Q: What does rev-vdW-DF2 give for a freestanding sheet of alpha-germanium selenide [Pnma] (1 layer)?
A: The ionization energy is 4.67 eV.
In the lab, GeSe (orthorhombic (GeS-type, Pnma)) shows an ionisation energy of 5.47 eV (photoemission).

Task: estimate the DFT-PBE result for a sheet of CdI2-type GeI2 [P-3m1] (3 layers).
Answer: ionization energy 5.76 eV

Q: What does hybrid DFT (HSE06) give for β-silicon nitride(0001) (5.9 Å film)?
A: The ionization energy is 7.01 eV.

Q: What does DFT-PBE give for the (100) face of Li<sub>3</sub>PS<sub>4</sub> (lithium thiophosphate) [I-42m] (11.2 Å film)?
A: The ionization energy is 5.79 eV.

Q: What does PBE0@PBE give for the (11-20) surface of wurtzite SiGe [P63mc] (9.9 Å film, hydrogen-capped)?
A: The ionization energy is 5.29 eV.

Q: What does DFT-PBE give for a film, in (110) orientation, of BP (boron phosphide) (about 10 Å thick, with N for the outermost P)?
A: The ionization energy is 4.92 eV.

Task: estimate the HSE06+D3(BJ)-ATM result for the (001) surface of orthorhombic LaScO3 [Pnma] (11.3 Å film).
Answer: ionization energy 6.43 eV

Q: What does DFT (r2SCAN) give for the (11-20) surface of KCaCO3F [P-6m2] (12.9 Å film)?
A: The ionization energy is 6.05 eV.

Q: What does DFT-PBE give for the (010) surface of Mg3Cd2O5 [Immm] (6.7 Å film)?
A: The ionization energy is 5.04 eV.

Task: estimate the HSE06@PBE result for rhombohedral cesium germanium chloride(11-20) (11.6 Å film).
Answer: ionization energy 6.23 eV

Task: estimate the DFT-PBEsol result for titanium dioxide-II(100) [Pbcn] (9.1 Å film).
Answer: ionization energy 7.79 eV
As measured, TiO2 (anatase, I41/amd) has an ionisation energy of 7.3 eV (valence band maximum relative to vacuum).

Q: What does DFT-PBE give for wurtzite aluminum phosphide(10-10) [P6<sub>3</sub>mc] (16.7 Å film)?
A: The ionization energy is 5.69 eV.

Task: estimate the DFT-PBEsol result for polar orthorhombic hafnium oxide(100) [Pca2<sub>1</sub>] (10.4 Å film).
Answer: ionization energy 7.20 eV

Q: What does hybrid DFT (HSE06) give for a freestanding sheet of ordered Cd<sub>0.5</sub>Mg<sub>0.5</sub>Cl<sub>2</sub>?
A: The ionization energy is 8.92 eV.

Task: estimate the PW91 result for a freestanding sheet of WSTe [P-3m1] (1 layer) (remark: doubtful).
Answer: ionization energy 4.35 eV

Q: What does DFT-PBE give for the (110) surface of CuInTe2 [I-42d] (8.9 Å film)?
A: The ionization energy is 4.73 eV.

Q: What does revPBE+D3 give for the (010) face of InGaAl2Sb4 [Cm, No. 8] (6.6-Å-thick slab)?
A: The ionization energy is 4.51 eV.

Task: estimate the DFT (r2SCAN) result for ordered Ge<sub>0.5</sub>Si<sub>0.5</sub>O<sub>2</sub>(100) [Cmmm] (6.1 Å film).
Answer: ionization energy 8.58 eV

Task: estimate the HSE06@PBE result for GaAl<sub>2</sub>P<sub>3</sub>(100) [I-4m2] (5.8 Å film).
Answer: ionization energy 6.01 eV

Task: estimate the r2SCAN+rVV10 result for a sheet of ZnWO4 [C2/c] (2 layers).
Answer: ionization energy 7.90 eV

Task: estimate the RPBE result for CdSb<sub>4</sub>(001) [P2<sub>1</sub>/c] (4.5 Å film).
Answer: ionization energy 3.96 eV

Q: What does DFT-PBE give for SnGe<sub>2</sub>SeTe<sub>2</sub>(11-20) [P3m1] (6.3 Å film)?
A: The ionization energy is 4.51 eV.

Q: What does PBE+D3(BJ) give for a freestanding sheet of ordered W<sub>0.5</sub>Mo<sub>0.5</sub>Te<sub>2</sub> [Cm] (1 layer)?
A: The ionization energy is 4.74 eV.

Task: estimate the DFT-PBE result for the (010) surface of Y2Sc3N5 [Immm] (7.0 Å film).
Answer: ionization energy 3.33 eV